DFT results

* Pt7Sb [Fm-3m]: r2SCAN+rVV10 formation energy -0.10 eV/atom
* YGaO3 [Pnma]: r2SCAN+rVV10 bulk modulus 178 GPa
* Ba2WO2N2 [Pnma]: r²SCAN volume 18.9 Å³/atom
* IrBH [Pmmm]: r²SCAN formation energy 0.10 eV/atom
* TiPd2 [Immm]: r²SCAN magnetic moment 0.00 μB/atom
* Sn(PO4)F [P4/n]: r²SCAN volume 11.8 Å³/atom
* BaLa2Si28N40 [P1]: r²SCAN volume 12.0 Å³/atom
* Al7Te8I3Cl2 [P1]: r2SCAN+D4 density 4.11 g/cm³, energy above competing phases 22 meV/atom
* Cs2MgI4 [I4/mmm]: r2SCAN+rVV10 density 4.21 g/cm³, energy above competing phases 26 meV/atom, cohesive energy 2.86 eV/atom
* CsAlSi4Te10 [I-4]: an optimally tuned hybrid (PBE-based) tuned share of exact exchange at short range 31.3 %, spread of the Wannier function that it's tuned on 2.78 Å²
* BaMn2AsN [Cmcm]: r²SCAN calculated band gap 0.82 eV
* Hf5Sn4 [P63/mcm]: r²SCAN density 11.69 g/cm³, energy above competing phases -31 meV/atom, cohesive energy 5.42 eV/atom, states at Fermi level 0.41 per eV per atom
* LiRh3O6 [I41/amd]: r²SCAN (remark: the magnetic order is undecided) magnetic moment 0.20 μB/atom
* LiCaGaN2 [P21/c]: r2SCAN+rVV10 volume 11.6 Å³/atom
* Na2LiBiO4 [P2/c]: an optimally tuned hybrid (PBE-based, with a spin-orbit correction) calculated excess of the least direct gap over the band gap, by the optimally tuned hybrid 0.14 eV
* GeSi7 [I-42m]: r²SCAN volume 20.4 Å³/atom
* InSnNb2S4 [Pmm2], (010) surface: r2SCAN+rVV10 work function 3.39 eV
* (10-1)-oriented La3Sb3N surface [C2/m]: r2SCAN+rVV10 work function 3.39 eV
* (001)-oriented KHf4Nb2N9 surface [Cmcm]: r²SCAN ionization potential 3.39 eV
* Hf3GeN2 [P63/mmc], (20-21) surface: r²SCAN surface energy 1.76 J/m2
* SnGe2Si [I-42d]: HSE calculated band gap 0.97 eV
* fluorite CdF2 [Fm-3m]: HSE calculated least direct gap 5.80 eV [experiment: smallest direct gap = 8.4 eV]
* Co2Te3O12 [Cmm2]: r²SCAN density 5.99 g/cm³, energy above competing phases 114 meV/atom, cohesive energy 3.92 eV/atom
* Hf5TaPd8 [P4/mmm]: r²SCAN shear modulus 51 GPa, Young's modulus 139 GPa